Calculations on Al1 Au2 Pd2 [I4/mmm] with PET-OMAD-S (machine-learned potential) yield a ΔE$_{f}$ of -0.50 eV per atom. With mBJ, we obtain for Bi1 Mo1 N3 [Cmcm] a computed band-gap energy of 0.69 eV. With B3LYP, we obtain for Cs1 Ir1 Te2 [P6$_{3}$/mmc] a computed E$_{g}$ (direct) of 1.978 eV. With rev-vdW-DF2, we obtain for Ag1 S4 Y1 Zr1 [Imma] a computed E$_{g}$ (direct) of 0.571 eV. With r2SCAN+D3(BJ), we obtain for Cd1 O4 Sn3 [Amm2] (under biaxial strain of +2% in the (001) plane, other dimensions fixed) a computed band-gap energy of 0.00 eV. With GGA-PBEsol, we obtain for Cd5SeTe4 [Imm2] a frequency of the lowest Γ-point optical mode (negative values denote imaginary frequencies) of 29.29 1/cm, a directionally averaged lattice thermal conductivity κ$_{L}$ at 300 K of 4.222 W m⁻¹ K⁻¹ and an average lattice thermal conductivity of the isotopically pure crystal at 300 K of 4.264 W m⁻¹ K⁻¹. With r²SCAN, we obtain for Br3 Ca1 P1 Zn2 [Pm] a ρ of 3.763 g/cm3, a mean nearest-neighbour (NN) spacing of 2.480 Å, a unit cell dimension a of 6.395 Å, a unit cell dimension b of 4.173 Å, a c-axis length of 7.301 Å and an angle between the a and c axes of the conventional cell of 90.07 degrees. With r²SCAN, we obtain for Al3 Ga1 N4 [P3m1] a unit cell dimension a of 3.125 Å, a c-axis length of 10.07 Å, a ρ of 4.028 g/cm3, a mean nearest-neighbour (NN) spacing of 1.899 Å, a minimum first-shell coordination distance d$_{min}$ of Ga of 1.925 Å and a longest Ga bond length in the first coordination shell of 1.970 Å. With PET-OMat-S (machine-learned potential), we obtain for Ga4NPSbAs [I-4] a bulk elastic modulus of 75 GPa. With GGA-PBEsol, we obtain for zinc molybdate [P2$_{1}$/c] (-1.5% isotropic strain within the (001) plane) a volume of 25.7 A^3/atom. Experiment gives unstrained ZnMoO4 (P-1) a volume of 14.27 Å³/atom (diffraction). With TASK, we obtain for cubic BaF2 [Fm-3m] (started as C2/m) a computed E$_{g}$ (direct) of 9.942 eV. In experiments on it, the smallest direct gap is 11.0 eV (fluorite, single crystal, Γ15-Γ1 interband transition, above exciton peak, reflection spectra). With GGA-PBEsol, we obtain for B4 Hf1 Ni4 Zr1 [Cmmm] a frequency of the lowest Γ-point optical mode (negative values denote imaginary frequencies) of 147.1 1/cm.